Simulation summary

We ran rSCAN on C (carbon) (Fd-3m) and found that its shear modulus (VRH average) is 554.3 GPa, its Young's modulus E in the Hill approximation is 1184 GPa, its c11 is 1123 GPa, its c12 is 122.8 GPa and its c44 is 593.6 GPa. When it is measured, the shear modulus is 535.7 GPa (295 K, Voigt-Reuss-Hill average of measured elastic constants), the Young's modulus is 1140 GPa (single crystal, GHz ultrasonic interferometry), the C11 is 1076 GPa (diamond, 300 K), the C12 is 124 GPa (diamond, single crystal, 298 K) and the C44 is 576 GPa (diamond, 300 K).